Simulation summary

Task: estimate the GGA-PBE result for monoclinic Nb3VO8 (P2/m, monoclinic) (-4.5% (001) biaxial strain, out-of-plane dimension fixed).
Answer: mean distance to the nearest neighbour 1.946 Å, shortest distance from V to its first shell of neighbours 1.921 Å and longest distance from V to its first shell of neighbours 1.950 Å

Q: What does GGA-PBEsol give for tetragonal RuAl2 (I4/mmm, tetragonal) (uniaxially strained by +2% along [100], zero transverse strain)?
A: The lowest optical phonon at the zone centre (negative if imaginary) is 242.6 cm⁻¹.

Q: What does PBE+D3(BJ) give for rhombohedral Bi3Se4 (R-3m, rhombohedral) (ε_[11-20] = +1.6%, uniaxial)?
A: The volume is 28.2 Å³/atom.
In the lab, unstrained Bi3Se4 (R-3m) shows a volume of 29.67 Å³/atom (diffraction).

Task: estimate the GGA-PBEsol result for InAlSb2 (P3m1) (+2% uniaxial strain along [11-20], other dimensions held) (remark: doubtful: the gap is so narrow that the bands may be inverted).
Answer: electron effective mass 0.03 m_e

Task: estimate the GGA-PBE result for monoclinic Zr2Ni2GeSi3 (Pm, monoclinic) (same cell size and shape as Ti2Ni2GeSi3).
Answer: mean distance to the nearest neighbour 2.399 Å and mean distance from the Zr site to its 12 nearest neighbours 2.834 Å

Task: estimate the GGA-PBEsol result for rhombohedral lithium bismuthate (LiBiO3) (R-3c, rhombohedral).
Answer: electron effective mass 0.54 m_e

Q: What does r²SCAN give for orthorhombic BaAg2ZrTe4 (Cmm2, orthorhombic)?
A: The volume is 35.2 Å³/atom.

Task: estimate the GGA-PBE result for cubic SrVO3 (Pm-3m) (spins ferromagnetic) (remark: doubtful).
Answer: largest spin moment on one atom 0.254 μB

Task: estimate the WC result for trigonal InAl2P3 (P3m1, trigonal) ((0001) plane strained biaxially by -3.6%).
Answer: hole mass (harmonic mean over directions) 0.307 m_e

Q: What does RPBE give for B3 aluminum antimonide?
A: The calculated band gap is 1.35 eV.
In the lab, AlSb (F-43m) shows a band gap of 1.6 eV (300 K).

Task: estimate the GGA-PBEsol result for monoclinic SnGeO4 (P21/c, monoclinic) ((001) plane strained biaxially by +0.8%).
Answer: longest distance from Ge to its first shell of neighbours 1.991 Å and strain normal to the (001) plane -0.595 %

Q: What does GGA-PBEsol give for monoclinic Ag3Cu2Cl5 (C2/m, monoclinic) ((010) plane strained biaxially by -1%) (remark: doubtful)?
A: The strain normal to the (010) plane is 0.638 %.

Task: estimate the PET-OMat-S (machine-learned potential) result for orthorhombic TlGaPAs (Pmm2, orthorhombic).
Answer: bulk modulus 53 GPa

Task: estimate the r²SCAN result for HfNbO4 (P21/c) (remark: doubtful).
Answer: density of states within about 0.4 eV of the Fermi level 0.528 states/eV per atom

Task: estimate the PET-MAD-S 1.6 (machine-learned potential) result for cubic titanium monosilicide (TiSi) (Fm-3m, cubic).
Answer: shear modulus (Hill average) 39.61 GPa, Young's modulus (Hill average) 107.1 GPa, energy relative to the Pnma structure 324.8 meV/atom and Poisson's ratio (Hill average) 0.352
Measurements on TiSi (Pnma) find a Young's modulus of 214.84 GPa.

Q: What does r²SCAN give for Ni4SiGe3 (Pm) (+3.6% shear strain between [001] and [010])?
A: The density of states within about 0.2 eV of the Fermi level is 0.281 states/eV per atom, the energy relative to the unstrained cell is 4.766 meV/atom and the shear stress is 3.197 GPa.

Q: What does PET-OMat-S (machine-learned potential) give for CuCo2AuSn2 (P-3m1)?
A: The lowest optical phonon at the zone centre (negative if imaginary) is 67.85 cm⁻¹.

Q: What does GGA-PBE give for BaSrCr2O6 (Fm-3m) (+1% biaxial strain in the (001) plane)?
A: The magnetic moment is 0.00 μB/atom.

Q: What does PET-OMat-S (machine-learned potential) give for rhombohedral B3Al2Sb5 (R3m, rhombohedral) (under 1.5 GPa)?
A: The volume is 22.3 Å³/atom.

Q: What does LDA give for trigonal Ga2CS (P3m1, trigonal) (same cell size and shape as Al2CS)?
A: The mean distance to the nearest neighbour is 2.034 Å and the mean distance from the Ga site to its first shell of neighbours is 1.981 Å.

Task: estimate the GGA-PBE result for trigonal Hf5NbC3N3 (P3m1, trigonal) ((0001) plane strained biaxially by -0.5%).
Answer: density of states within about 0.4 eV of the Fermi level 0.255 states/eV per atom, energy relative to the unstrained cell 1.040 meV/atom and mean in-plane stress, positive in tension -2.659 GPa

Q: What does GGA-PBEsol give for Ga3Sc2Sb5 (Imm2) (on the lattice of Ga3Al2Sb5)?
A: The hole mass (harmonic mean over directions) is 0.485 m_e.

Q: What does GGA-PBE give for tetragonal Pb2SnTiO6 (P4/mmm, tetragonal) (remark: doubtful)?
A: The hole mass (harmonic mean over directions) is 1.422 m_e.

Task: estimate the GGA-PBE result for orthorhombic Ag6AlBi (Pmm2, orthorhombic) (ε_[010] = +1.5%, uniaxial).
Answer: density of states within about 0.2 eV of the Fermi level 0.290 states/eV per atom